{"compound": "TaNb5WBi", "space_group": "No. 25", "method": "DFT-r2SCAN", "bulk modulus [GPa]": 187}
{"compound": "ScMnNi4", "space_group": "No. 216", "system": "(211) slab", "method": "DFT-r2SCAN", "surface energy [J/m²]": 2.18}
{"compound": "MnInAl2", "space_group": "Cmcm", "method": "DFT-r2SCAN", "remark": "the magnetic order is undecided", "net magnetic moment [μB per atom]": 0.00}
{"compound": "Bi2VO4", "space_group": "P1", "method": "r2SCAN+U+rVV10", "remark": "the magnetic order is undecided", "net magnetic moment [μB per atom]": 0.01}
{"compound": "Cu4FeAl3O8", "space_group": "No. 10", "method": "r2SCAN+U", "largest atomic moment [μB]": 3.98, "magnetisation [T]": 0.00, "lead of parallel spins over the best other order [meV per magnetic atom]": -1}
{"compound": "Ba2MnAuTe2F3", "space_group": "No. 12", "method": "r2SCAN+rVV10", "bulk modulus [GPa]": 34}
{"compound": "Y8MnFe4Sc2GaO24", "space_group": "No. 14", "method": "DFT-r2SCAN", "remark": "not an altermagnet", "spin polarisation of a current along its best direction [%]": 0.00, "largest altermagnetic splitting [eV]": 0.00, "mean altermagnetic splitting [eV]": 0.000}
{"compound": "BaHgGe2O6", "space_group": "No. 60", "method": "DFT-r2SCAN", "net magnetic moment [μB per atom]": 0.00}
{"compound": "Hf2TaC2N", "space_group": "No. 166", "system": "(01-18) slab", "method": "DFT-r2SCAN", "work function [eV]": 3.12}
{"compound": "YCo5", "space_group": "P6/mmm", "method": "DFT-r2SCAN", "net magnetic moment [μB per atom]": 1.32, "experiment": "saturation moment per atom = 1.39 μB (CaCu5 type, 4.2 K)"}
{"compound": "Pr2Cd3Sb4", "space_group": "No. 62", "method": "r2SCAN+rVV10", "volume [Å³ per atom]": 30.8}
{"compound": "TiNi", "space_group": "No. 160", "method": "DFT-r2SCAN", "volume [Å³ per atom]": 13.5, "experiment": "TiNi (P21/m): volume = 13.68 Å³/atom (diffraction)"}